Calculated properties

[MEAM (force field)] tetragonal Al4Co15 in P4/mmm, #123: bulk modulus K = 185 GPa
[optB88-vdW] α-gallium trifluoride: bulk modulus K = 63 GPa; vs measured: bulk modulus 28 GPa (powder, angle-dispersive X-ray diffraction up to 10 GPa)